Computed values

compound & space group & case & theory & electron affinity [eV] & observed \\
\hline
LiC(010) surface & Immm, no. 71 & 4.8-Å-thick slab & r2SCAN meta-GGA & 2.3 & - \\
β-InSe & - & two-dimensional crystal, 1L & rVV10 & 4.8 & InSe (layered, R3m): electron affinity = 4.45 eV (few layers) \\